Computed values

CsAsCl6 (space group R-3m, rhombohedral) | HSE06 hybrid DFT | formation enthalpy: -0.93 eV per atom
AlB3N4 (space group R3m) | DFT (PBEsol) | formation enthalpy: -1.13 eV per atom
B2 TiRu (space group Pm-3m) | DFT (PBEsol) | formation enthalpy: -0.76 eV per atom [measured: formation enthalpy -154 kJ/mol (calorimetry)]
NaLiHgTe2 (space group I-4m2, tetragonal) | DFT (PBEsol) | formation enthalpy: -0.61 eV per atom
Zr2BN (space group Cmcm, orthorhombic) | HSE06 hybrid DFT | formation enthalpy: -1.35 eV per atom
NaLiPb2S3 (space group Cm, monoclinic) | rMS-RPBEl (remark: doubtful: it includes the strain energy of another functional's geometry) | formation enthalpy: -0.72 eV per atom
Mg6O5Se (space group C2/m) | HSE06 hybrid DFT | formation enthalpy: -2.36 eV per atom
As5P3 (space group P1, triclinic), ordered P1 structure with 58% unlike-atom pairs | RPA@r²SCAN | formation enthalpy: 0.02 eV per atom
Ta2Co3Al (space group P4/mmm) | TM | formation enthalpy: -0.28 eV per atom
C4H10F4PbS2 (space group P21/c, monoclinic) | rVV10 | formation enthalpy: -0.65 eV per atom
ordered Cd0.8Zn0.2O (space group R3m, rhombohedral) | SCAN (remark: doubtful: it includes the strain energy of another functional's geometry) | formation enthalpy: -1.23 eV per atom
HfZrSnS6 (space group R-3, rhombohedral) | rev-vdW-DF2 | formation enthalpy: -1.26 eV per atom
Zr3B2 (space group P4/mbm, tetragonal) | DFT (PBEsol) | formation enthalpy: -0.50 eV per atom
Ba2AgCd4Al3 (space group P-4m2, tetragonal) | r2SCAN meta-GGA | formation enthalpy: -0.24 eV per atom
H3CdSCl3 (space group Pm, monoclinic) | DFT-LDA (remark: doubtful: it relaxed to a cell whose proportions differ from the given one's by over 8%) | formation enthalpy: -0.85 eV per atom
YCo2Ge2 (space group I4/mmm, tetragonal) | r2SCAN meta-GGA | formation enthalpy: -0.56 eV per atom
Pb2CoNbO6 (space group Fm-3m) | DFT-LDA (remark: doubtful: it includes the strain energy of another functional's geometry) | formation enthalpy: -1.94 eV per atom
W3CoNi4 (space group P4/mmm, tetragonal) | DFT (PBEsol) | formation enthalpy: 0.07 eV per atom
Cd2GeSe4 (space group Aem2) | DFT (PBEsol) | formation enthalpy: -0.37 eV per atom
SrSnTi2O6 (space group R3) | r2SCAN meta-GGA | formation enthalpy: -2.95 eV per atom
ordered Al0.5Ga0.5B2 (space group Fmm2, orthorhombic) | DFT (PBEsol) | formation enthalpy: 0.14 eV per atom
MgGeO3 (space group R32, rhombohedral) | DFT (PBEsol) | formation enthalpy: -2.16 eV per atom [measured: MgGeO3 (phase not stated): formation enthalpy -1208.3 kJ/mol (298 K)]
ZnCN2 (space group R-3m, rhombohedral) | DFT (PBEsol) | formation enthalpy: -0.03 eV per atom
CrPt5 (space group Cmmm) | DFT-LDA (remark: doubtful: it includes the strain energy of another functional's geometry) | formation enthalpy: -0.15 eV per atom